crystal & space group & case & theory & remark & result & lab value \\
\hline
quadruple perovskite CaCu$_{3}$Ru$_{4}$O$_{12}$ & - & - & r²SCAN & - & density 6.75 g/cm³; energy above competing phases 5 meV/atom; cohesive energy 4.93 eV/atom; states at Fermi level 0.31 per eV per atom & - \\
Zn$_{2}$InGaO$_{5}$ & P6$_{3}$/mmc & - & r²SCAN & - & bulk modulus 173 GPa & - \\
Cs2Li3GaO4 & Ibam & - & DD-RSH-CAM with spin-orbit coupling & - & computed band gap 7.4 eV & - \\
BaSrNiWO$_{6}$ & F$\bar{4}$3m & - & r²SCAN+U & - & volume 13 Å³/atom & - \\
BiIn3Te2 & P-3m1 & - & r²SCAN+rVV10 & - & formation energy -0.3 eV/atom & - \\
Hf2CS MAX phase & P63/mmc & - & r²SCAN & - & formation energy -1.5 eV/atom & - \\
EuHfF$_{7}$ & P2$_{1}$ & - & r²SCAN+rVV10 & the magnetic order is undecided & net magnetic moment 0.7 μB/atom & - \\
NaCaAs$_{3}$O$_{9}$ & P$\bar{1}$ & - & r²SCAN+rVV10 & - & formation energy -1.8 eV/atom & - \\
tau-boride Ta$_{2}$Co$_{21}$B$_{6}$ & - & - & r²SCAN & - & formation energy -0.2 eV/atom & - \\
BaAl$_{2}$Te$_{4}$ & P4/nbm & - & HSE & - & computed least direct gap 2.26 eV & - \\
Ni$_{5}$B$_{3}$ & I4/mcm & - & r²SCAN & - & shear modulus 98 GPa; Young's modulus 261 GPa & - \\
CrNiSi & Pnma & - & r²SCAN & - & computed band gap 0.0 eV & - \\
MnZnGe & P4/nmm & - & r²SCAN & the magnetic order is undecided & net magnetic moment 1.1 μB/atom & - \\
ordered In$_{0.25}$Al$_{0.75}$N & Cm & - & the RPA on the bulk modulus (on r²SCAN's orbitals) & - & bulk modulus by the RPA 185 GPa & - \\
GeSi2O6 & C2 & - & HSE & - & computed band gap 6.8 eV & - \\
HfMn3 & P3m1 & (10-12) surface & r²SCAN & - & surface energy 2.1 J/m2 & - \\
TiVN & P4/nmm & - & r²SCAN, harmonic & - & lowest optical phonon at Γ (negative if imaginary) by r2SCAN 196 cm⁻¹; highest phonon at Γ without the LO shift by r2SCAN 633 cm⁻¹; lowest phonon among the waves that double the cell (negative if imaginary) by r2SCAN 112 cm⁻¹; most imaginary phonon (negative, or 0 if there is none) by r2SCAN 0 cm⁻¹; top of the phonon spectrum by r2SCAN 647 cm⁻¹; mean phonon frequency by r2SCAN 361 cm⁻¹ & - \\
Na$_{2}$CN$_{2}$ & C2/m & (001) slab & r²SCAN & - & surface energy 0.4 J/m2 & - \\
FeAlTiO5 & Cmc21 & (110) surface & r²SCAN & - & ionization energy 6.2 eV & - \\
Ba$_{2}$ZnSe$_{3}$ & Pnma & - & r²SCAN+rVV10 & - & shear modulus 24 GPa; Young's modulus 61.2 GPa & - \\
Nb$_{5}$Cu$_{4}$Si$_{4}$ & I4/m & (100) slab & r²SCAN & - & work function 4.4 eV & - \\
PbZrO$_{4}$ & I4$_{1}$/a & - & HSEsol & - & computed band gap 3.2 eV & - \\
TiSnSb & Fddd & - & GGA-PBEsol & - & volume 21 Å³/atom & volume 21.56 Å³/atom (diffraction) \\
ordered ZnSe$_{0.2}$S$_{0.8}$ & I$\bar{4}$m2 & (100) slab & r²SCAN & - & surface energy 0.5 J/m2 & - \\